Simulation summary

* TiVO4 (Cm): PW91 magnetic moment 0.17 μB per atom
* O'3-NaNiO2: HSE03 magnetic moment 0.25 μB per atom
* HfMn5As4 (Cm): PBE magnetic moment 1.14 μB per atom
* MnCoNi2(110) (F-43m), 7.9 Å thick film: PBEsol magnetic moment 1.63 μB per atom
* Fe3Ni2(010) (Fmmm), 3.8 Å thick film: PBE magnetic moment 2.00 μB per atom
* KNi2S2 (I4/mmm): PBE (remark: doubtful) magnetic moment 0.17 μB per atom
* calcite-type TiBO3 (R-3c): SCAN magnetic moment 0.20 μB per atom
* Eu4Cl5F3 (P-43m): PBEsol magnetic moment 2.33 μB per atom
* CoPd(001) (C2/m), 13.1 Å thick film: PBEsol magnetic moment 1.15 μB per atom
* CoCuAl (F-43m), (110) surface, 3.9 Å film: r2SCAN magnetic moment 0.45 μB per atom
* CoBr2, sheet: r2SCAN magnetic moment 1.00 μB per atom
* MnCoAl2, (110) film, ≈8 Å thick, Al → In substitution at the outermost Al sites: r2SCAN magnetic moment 0.85 μB per atom
* LiMgPdSn-type VFeCoSi: PBEsol magnetic moment 0.48 μB per atom; vs measured: VFeCoSi (alloy, Fm-3m): saturation moment per atom 0.525 μB (film, 10 K, saturation magnetisation)
* Rb2OsBr6(111) (Fm-3m), 6.0 Å thick film: r2SCAN magnetic moment 0.22 μB per atom
* L12 Fe3Ni (Pm-3m), (111) surface, 6.1 Å film: PBEsol magnetic moment 2.12 μB per atom
* rutile VO2 (P4_2/mnm): PBEsol magnetic moment 0.33 μB per atom
* monoclinic CrCl3, sheet, 1-layer: vdW-DF magnetic moment 0.75 μB per atom
* Nb2ZrTiO8 (I4/mmm): PBE magnetic moment 0.04 μB per atom
* CrAu3 (Pm-3m), (111) surface, 9.3 Å film: LDA magnetic moment 1.06 μB per atom
* VPt3 (Pm-3m), (111) surface, 6.7 Å film: PBEsol magnetic moment 0.21 μB per atom
* Li2CrO3(010) (Cc), 4.2 Å thick film: PBE magnetic moment 0.33 μB per atom
* NiClI (R3m): PBE+D3(BJ) magnetic moment 0.67 μB per atom
* CoFe (Cmmm), (010) surface, 4.0 Å film: PBEsol magnetic moment 2.33 μB per atom
* Mn2IrAu (P4/mmm), (110) surface, 4.0 Å film: PBE (remark: not the ground state) magnetic moment 2.15 μB per atom